Computed values

[r2SCAN+U] NaMnF3 (#62): stiffness matrix element C33 = 95.8 GPa, stiffness matrix element C44 = 21.6 GPa, stiffness matrix element C66 = 27.8 GPa
[DFT (r2SCAN)] NaInTe2 (I4/mcm): E_form = -0.75 eV atom⁻¹
[hybrid DFT (HSE06)] B1 CdO (remark: of the electrons alone, at long wavelengths): refractive index n = 2.28, Δn = 0.000; vs experiment: refractive index 2.49 (NaCl type, average over various wavelengths)
[BLYP] IrGe (#62): unit-cell parameter a = 5.649 Å, b-axis lattice constant = 3.770 Å, c = 6.471 Å; vs experiment: a = 5.6, b = 3.494, c = 6.287 Å (295 K, powder X-ray diffraction, on the paper's own axes)
[TASK] YVO4 (#141), r2SCAN-optimized structure: calculated electronic band gap = 3.84 eV; vs experiment: optical gap 4.0 eV (absorption edge, approximate)
[DFT (LDA)] SrB6 (#221): E_form = -0.46 eV atom⁻¹; vs experiment: formation enthalpy -50.4 kcal/mol (298 K)
[rev-vdW-DF2] KPb2Cl5 (#14) (remark: it relaxed far from the starting structure): calculated electronic band gap = 3.57 eV; vs experiment: band gap 4.79 eV (monoclinic)
[optB88-vdW] scheelite-type LiLuF4: mean atomic volume = 11.7 Å³ per atom